r2SCAN predicts that Ba₅As (No. 12) has a volume of 55.1 Å³/atom. r2SCAN predicts that Y2Zn3Sn3 (Pmmm) has a volume of 21.8 Å³/atom. r2SCAN predicts that AgAu₅ (No. 8) has a volume of 17.5 Å³/atom. r2SCAN predicts that SrSnTeO₆ (No. 163) has a volume of 14.6 Å³/atom. r2SCAN gives Y2Mg3Ga2 (C2/m) a volume of 23.4 Å³/atom. r2SCAN predicts that NiPt (P-1) has a volume of 13.2 Å³/atom. r²SCAN+rVV10 gives C₂₀H₂₄Br₂N₈O₆S₂ (No. 2) a volume of 10.4 Å³/atom. r2SCAN gives Ti₂MoTc₃ (No. 123) a volume of 14.8 Å³/atom. r2SCAN gives Tl₂Ag₂ZrS₄ (No. 12) a volume of 23.2 Å³/atom. r2SCAN gives SrCaInN (No. 63) a volume of 24.4 Å³/atom. r²SCAN+rVV10 gives C₅HN₉O₄ (No. 14) a volume of 11.6 Å³/atom. In the lab, it shows a volume of 12.03 Å³/atom (100 K, diffraction). r2SCAN gives LiTiON (Pmmn) a volume of 9.1 Å³/atom. r²SCAN+U predicts that MnSc₂SnO₆ (No. 146) has a volume of 11.9 Å³/atom. r2SCAN predicts that ZrNiPdGa (F-43m) has a volume of 15.3 Å³/atom. r2SCAN predicts that Pt₉Ag₃B₅ (No. 189) has a volume of 13.1 Å³/atom. r2SCAN predicts that In₃Sn₅ (No. 47) has a volume of 27.0 Å³/atom. r2SCAN gives Sc₂Si (No. 62) a volume of 20.4 Å³/atom. r2SCAN gives Mg₄RhPd₂Au (No. 166) a volume of 15.8 Å³/atom. r2SCAN predicts that Zn2Ga5Sn (Immm) has a volume of 18.5 Å³/atom. r2SCAN predicts that Mg₄Pd₂Pt (No. 166) has a volume of 17.6 Å³/atom. r2SCAN predicts that Sr₅ZnGa₂ (No. 140) has a volume of 35.8 Å³/atom. r²SCAN+rVV10 gives NaH₂AsO₄·H₂O (No. 11) a volume of 10.0 Å³/atom. Measurements on it find a volume of 10.66 Å³/atom (diffraction). r²SCAN+rVV10 predicts that TaV₂Te₆ (No. 12) has a volume of 26.3 Å³/atom. r²SCAN+rVV10 predicts that Ba₄AsSe₂ (No. 63) has a volume of 38.8 Å³/atom.